{"compound": "orthorhombic Ni4Cu20Be22PbSn", "space_group": "Amm2, No. 38", "method": "r²SCAN", "volume per atom [Å³ per atom]": 11}
{"compound": "tetragonal TiNi2Rh", "space_group": "P4/mmm, No. 123", "method": "r²SCAN", "volume per atom [Å³ per atom]": 12}
{"compound": "Sc2Zr3Ir3Cu2Sn2Sb3", "space_group": "R3m", "method": "r²SCANh", "volume per atom [Å³ per atom]": 21}
{"compound": "tetragonal LaTa2Ru3", "space_group": "P4/mmm, No. 123", "method": "r²SCAN", "volume per atom [Å³ per atom]": 18}
{"compound": "orthorhombic Pt3Sb2", "space_group": "Ibam, No. 72", "system": "spin-paired calculation", "method": "r²SCAN", "volume per atom [Å³ per atom]": 19}
{"compound": "tetragonal Sc3CuZn2N", "space_group": "P4/nmm, No. 129", "method": "r²SCAN", "volume per atom [Å³ per atom]": 15}
{"compound": "rhombohedral LiLu2Te4", "space_group": "R-3m, No. 166", "method": "r²SCAN+rVV10", "volume per atom [Å³ per atom]": 30}
{"compound": "tetragonal Fe5Al4Si", "space_group": "P4/mmm, No. 123", "method": "r²SCAN", "volume per atom [Å³ per atom]": 12}
{"compound": "orthorhombic Sr6Mn2TiGe3O18", "space_group": "Pmmm, No. 47", "method": "r²SCAN", "volume per atom [Å³ per atom]": 11}
{"compound": "triclinic cupric nitrate", "space_group": "P-1, No. 2", "method": "r²SCAN+U+rVV10", "volume per atom [Å³ per atom]": 13, "experimental value": "Cu(NO3)2 (Pmn21): volume 12.92 Å³/atom (diffraction)"}
{"compound": "monoclinic Li6AlTa24Se49", "space_group": "Cm, No. 8", "method": "r²SCAN+D4", "volume per atom [Å³ per atom]": 22}
{"compound": "NaReN2", "space_group": "P-6m2", "method": "r²SCANh", "volume per atom [Å³ per atom]": 10}
{"compound": "monoclinic strontium pyroniobate", "space_group": "P21, No. 4", "method": "r²SCAN", "volume per atom [Å³ per atom]": 14, "experimental value": "Sr2Nb2O7 (Cmc21): volume 13.58 Å³/atom (diffraction)"}
{"compound": "orthorhombic nickel monogermanide", "space_group": "Cmcm, No. 63", "method": "r²SCAN", "volume per atom [Å³ per atom]": 13, "experimental value": "NiGe (Pnma): volume 13.40 Å³/atom (diffraction)"}
{"compound": "Sr4GeTe2", "space_group": "I-42d", "method": "r²SCAN+rVV10", "volume per atom [Å³ per atom]": 34}
{"compound": "cubic Pa3Co20B6", "space_group": "Fm-3m, No. 225", "method": "r²SCAN", "volume per atom [Å³ per atom]": 11}